## trigonal Ag2 Rb1 S4 Sb1 (space group P3221)
r2SCANh results
calculated band-gap energy: 1.75 eV

## trigonal lithium hexafluorozirconate
HSE results
calculated direct band gap: 9.23 eV

## orthorhombic strontium pyroniobate (space group Cmc21)
revPBE+D3 results
ΔEf: -2.88 eV/atom

## orpiment (arsenic trisulfide)
r²SCAN results
cohesion energy: 3.09 eV/atom
lab value: As2S3 (phase not stated): cohesive energy 3.32 eV per atom (heats of formation)

## K2ReH9 (space group P-62m)
r2SCANh results
ΔEf: -0.34 eV/atom

## tetragonal lithium lutetium fluoride (space group I41/a)
SCAN results
unit-cell parameter a: 5.104 Å
unit-cell parameter c: 10.476 Å
lab value: a = 5.132, c = 10.59 Å (scheelite type)

## L12 LaPd3 (space group Pm-3m)
revPBE+D3 results
unit-cell parameter a: 4.139 Å
lab value: a = 4.228 Å (diffraction)

## C15 CePt2
revPBE results
unit-cell parameter a: 7.811 Å
lab value: a = 7.73 Å (MgCu2 type (C15), X-ray diffraction)